Simulation summary

Compound & Symmetry & System & Method & Remark & Result & measured \\
\hline
Nb2O5 & Pmmn & (010) surface, 19.3 Å film & r²SCAN+rVV10 & - & E_surf 1.0 J/m^2 & - \\
Li4Ag2PbBi & R3m & - & PBE+D3(BJ) & - & density of states within about 0.2 eV of the Fermi energy 0.198 states/eV per atom & - \\
CdGeI4 & Pm & two-dimensional (2D) nanosheet, layer count 1 & PBE+D3(BJ) & - & average nearest-neighbour interatomic distance 3.004 Å; thickness between the outermost atoms 3.525 Å; unit-cell edge length a 4.233 Å; unit cell dimension b 7.304 Å & - \\
(11-20)-oriented In2CO surface & R3m & t_film = 3.7 Å & PBE & - & E_vac − E_VBM 5.0 eV & - \\
1T-stannic selenide & - & two-dimensional (2D) nanosheet, layer count 1 & PBE+D3(BJ) & - & average nearest-neighbour interatomic distance 2.728 Å; thickness between the outermost atoms 3.206 Å; unit-cell edge length a 3.824 Å & - \\
Li4BaN2 (lithium barium nitride) & I4_1/amd & (110) facet, t_film = 5.4 Å & PBE & - & workfunction 2.0 eV & - \\
NbTi3Si2Ge2 & Pmmm & - & r2SCAN & - & enthalpy of formation -0.5 eV atom⁻¹ & - \\
PdCd3 & Pm-3m & (111) surface, 9.6 Å film & LDA & - & workfunction 4.7 eV & - \\
(11-20)-oriented anti-CdCl2-type dicesium oxide surface & - & t_film = 6.2 Å & HSEsol & - & E_vac − E_VBM 2.9 eV & - \\
Ag2Cu2Al & R3m & - & EAM (force field) & - & VRH shear modulus G 32.12 GPa; E_VRH 87.83 GPa; C11 169.3 GPa; C12 89.60 GPa; C13 78.92 GPa; C33 160.4 GPa & - \\
ordered Sn0.5Si0.5O2 & Cmmm & - & TASK & - & hole conductivity effective mass (directional harmonic mean) 1.398 m_e & - \\
ZrSnS4 (zirconium tin sulfide) & Imma & (110) facet, t_film = 10.3 Å & HSE06@PBE & - & E_vac − E_VBM 6.8 eV & - \\
(110)-oriented delta-titanium(III) nitride surface & - & t_film = 5.9 Å & PBE & - & density of states within about 0.2 eV of the Fermi energy 0.490 states/eV per atom & - \\
ordered Mg0.5Zn0.5Se & P3m1 & - & PET-OMat-S+D3(BJ) (machine-learned potential) & - & enthalpy of formation -0.9 eV atom⁻¹ & - \\
Ga2PAs & R3m & neutral As interstitial, 32-atom cell & PBEsol & doubtful & total spin moment per cell 0.112 μB; largest atomic spin magnetic moment 0.029 μB & - \\
(010)-oriented Cd2ZnS2Se surface & Imm2 & t_film = 18.2 Å & HSE06@PBE & - & electron affinity χ 4.1 eV & - \\
PbS (lead monosulfide) & P6_3mc & (11-20) facet, t_film = 4.1 Å & HSE06@PBE & - & electron affinity χ 2.9 eV & PbS (Fm-3m): electron affinity 4.6 eV (300 K) \\
Mg3Cd3Zn6Se4S8 & Cm & - & PBEsol & - & average distance from S to its 4 nearest neighbors 2.409 Å; average distance from Se to its 4 nearest neighbors 2.522 Å & - \\
zinc-blende gallium mononitride & - & - & MACE-MPA-0 (machine-learned potential) & - & atomic volume 12 Å³/atom & GaN (P63mc): volume 11.52 Å³/atom (diffraction) \\
Zr3WRu2Si3 & Amm2 & - & MACE-MPA-0 (machine-learned potential) & - & enthalpy of formation -0.8 eV atom⁻¹ & - \\
MoCoSi & F-43m & - & PBEsol & - & net spin moment 0.2 μB/atom & - \\
MgPbSSe & R3m & - & PET-MAD-S 1.6 (machine-learned potential) & - & VRH shear modulus G 33.02 GPa; E_VRH 83.37 GPa; C11 96.25 GPa; C12 36.53 GPa; C13 39.25 GPa; C33 104.4 GPa & - \\
(110)-oriented chalcopyrite copper indium disulfide surface & - & t_film = 7.8 Å & r2SCAN & - & E_surf 0.5 J/m^2 & - \\
Hf2TiSe3Te3 & Cm & two-dimensional (2D) nanosheet, layer count 1 & PBE+D3(BJ) & - & cleaving energy 0.5 J/m^2 & - \\
Zn6S2Se3Te & P3m1 & neutral V_{Se} defect (site 1 of 3), 36-atom supercell, referenced to the pure elements & SevenNet-l3i5 (machine-learned potential) & - & defect formation energy 3.7 eV & - \\
GaAlN2 & P3m1 & (11-20) surface, 6.3 Å film & PBE & - & E_vac − E_VBM 5.8 eV & - \\
Ge11Si & P1 & - & HSE06 & - & calculated widest band gap in the vicinity of the Fermi level 0.835 eV; calculated gap between the highest occupied and lowest unoccupied levels 0.835 eV & - \\
YHfCoNi & Pmc21 & (010) surface, 10.3 Å film & PBE & - & average nearest-neighbour interatomic distance 2.546 Å; film thickness measured between the outermost atomic centers 9.290 Å; smallest interatomic separation 2.410 Å & - \\
MoSiC2 & P6_3mc & neutral V_{Mo} defect, supercell size: 32 atoms & PBE & - & density of states within about 0.4 eV of the Fermi energy 0.368 states/eV per atom & - \\
PdNi7Ge4Si4 & Pm & In_{Ge} defect (site 2 of 4), In doping level: 25% & r2SCAN & - & density of states within about 0.4 eV of the Fermi energy 0.281 states/eV per atom & - \\
Fe-Ru compound FeRu3 & P6_3/mmc & (0001) facet, t_film = 4.2 Å & PBEsol & doubtful & density of states within about 0.2 eV of the Fermi energy 1.547 states/eV per atom & - \\
(110)-oriented cubic zinc telluride surface & - & t_film = 4.4 Å & PBEsol & doubtful: it includes the strain energy of another functional's geometry & E_surf 0.4 J/m^2 & surface energy 0.56 J/m² ((110) face, fracture energy, fracture experiments) \\